First-principles data

The (110) surface of Ta3Mo3C4 in P4mm (6.6 Å film) was studied in DFT-r2SCAN, where its specific surface energy equals 1.84 J m⁻².
Within PET-OMat-S (machine-learned potential), FeCoPt5Ni3 in Cm, #8 is found to have a cell volume per atom of 13.3 Å³ per atom.
Within r2SCAN-L, the (100) surface plane of Tl5Br4I in C2/m, #12 (20.3 Å film) is found to have an E_vac − E_VBM of 5.37 eV.
Within DFT-PBEsol, Tl4SSe in P-1, #2 is found to have a computed electronic band gap of 0.00 eV.
Sc4FeCoSi2Ge2 in Cm, #8 was studied in DFT (LDA) (remark: doubtful: it includes the strain energy of another functional's geometry), where its mixing enthalpy with respect to C2/m Sc2FeSiGe and C2/m Sc2CoSiGe equals -0.104 meV atom⁻¹.
C replacing O (4-fold site) in Zr3GeO8 in I-42m, #121 (1 in 16) was studied in DFT-HSE06 (remark: doubtful), where its largest atomic spin magnetic moment equals 0.981 μ_B.
Within N12-SX, Sb replacing Sn in a sheet of tin selenide (1 in 18) (remark: doubtful) is found to have a net spin magnetization integrated over the cell of 1 μ_B and a largest atomic spin magnetic moment of 0.240 μ_B.
The (100) surface of GaAl3BAs5 in Imm2 (5.8 Å film) was studied in DFT-r2SCAN (remark: doubtful: it includes the strain energy of another functional's geometry), where its specific surface energy equals 0.87 J m⁻².
Within DFT-r2SCAN, the (11-20) surface plane of Ag5Cu3 in R3m, #160 (7.0 Å film) is found to have a WF of 4.17 eV.
Within DFT-r2SCAN, N replacing O (site 6 of 6) in Sr4Hf3ZrO12 in P-1, #2 (1 in 24) is found to have a ΔE_sub of 5.61 eV.
An atomically thin sheet of In4Se3S in P2/m, #10 (2 layers) was studied in HSE12s, where its E_vac − E_VBM equals 6.29 eV.
Within DFT-PBEsol, W2CoNi in C2/m, #12 is found to have an incompressibility of 275 GPa.
W replacing Nb (3-fold site) in Nb2CuCS2 in P3m1, #156 (1 in 8) was studied in DFT-r2SCAN, where its ΔE_sub equals 1.97 eV.
Within DFT-PBEsol, LiSr4B3N6 in Im-3m is found to have a cell volume per atom of 14.4 Å³ per atom. In the lab, LiSr4B3N6 (Im-3m) shows a volume of 14.80 Å³/atom (diffraction).
TiSn2TaSe8 in C2/m, #12 was studied in rVV10, where its DOS within ~0.4 eV of EF equals 0.391 states/eV per atom.
Within DFT (LDA), the (10-10) surface plane of HfPdIn in P-62m, #189 (6.6 Å film) is found to have a DOS within ~0.2 eV of EF of 1.025 states/eV per atom.
Pb substituting for P (site 1 of 2) in BaGe7P12 in R-3 (1 in 24) was studied in r2SCAN+rVV10, where its computed largest gap near EF equals 1.041 eV and its computed occupied-unoccupied gap equals 0.000 eV. When undoped BaGe7P12 (R-3) is measured, the band gap is 1.6 eV (powder, diffuse reflectance).
Within r2SCAN+D3(BJ), Ta11CdS24 in P-62m, #189 is found to have a DOS within ~0.4 eV of EF of 0.452 states/eV per atom.
Fe5GaSn2 in Cmmm, #65 was studied in SevenNet-l3i5 (machine-learned potential) (remark: doubtful: it relaxed to a cell whose proportions differ from the given one's by over 8%), where its mixing enthalpy with respect to Cmmm Fe5Ga3 and Cmmm Fe5Sn3 equals 1.735 meV atom⁻¹.
Al replacing Mg in MgHg2Zn2Te5 in I-4m2, #119 (1 in 5) was studied in PET-OMat-S (machine-learned potential), where its ΔE_sub equals 0.99 eV.
The (110) surface plane of YRhPdIn in F-43m, #216 (9.4 Å film) was studied in HISS, where its DOS within ~0.2 eV of EF equals 0.434 states/eV per atom.
A neutral Ti vacancy (next to 5 Ge, 2 Nb, 5 Si and 2 Ti) in Ti3NbGe5Si3 in P2, #3 (36-atom cell) was studied in DFT-r2SCAN, where its DOS within ~0.4 eV of EF equals 0.377 states/eV per atom.
InGa2Al3Sb6 in R3 was studied in DFT-PBEsol, where its cell volume per atom equals 29.8 Å³ per atom.
Within DFT-PBEsol, the (110) surface of Hf4MnFe3 in P4/mmm (11.0 Å film) is found to have a specific surface energy of 2.47 J m⁻².
Within BEEF-vdW, the (10-10) surface of layered LiMoO2 in R-3m (6.4 Å film) is found to have a WF of 4.11 eV.
Within optB88-vdW, SrLaAuIn in F-43m is found to have a DOS within ~0.4 eV of EF of 0.691 states/eV per atom.
A thin film exposing the (101) face of Ta5Nb2 (about 10 Å thick ({710} on the underlying cubic axes), with W for the outermost Ta) was studied in DFT-HSE06, where its WF equals 3.74 eV.
Within r2SCAN+rVV10, Ca2Cu4Zn3Al in P-4m2, #115 is found to have a DOS within ~0.4 eV of EF of 0.427 states/eV per atom.
Within DFT-HSE06, YScCSe in R3m, #160 is found to have a computed largest gap near EF of 0.756 eV and a computed occupied-unoccupied gap of 0.756 eV.
Within DFT-HSE06, a neutral Cs vacancy in CsKMg2Sb2 in P4mm (24-atom cell) is found to have a computed largest gap near EF of 1.686 eV and a computed occupied-unoccupied gap of 0.000 eV.
Within WC, GaAl2AsSb2 in Cm, #8 is found to have a me* of 0.18 m₀.
Within DFT-HSE06, Mo substituting for In in InSb in P3m1 (1 in 18) is found to have a computed largest gap near EF of 0.375 eV, a net spin magnetization integrated over the cell of 3 μ_B and a largest atomic spin magnetic moment of 2.096 μ_B. When undoped InSb (zincblende, F-43m) is measured, the band gap is 0.17 eV (300 K).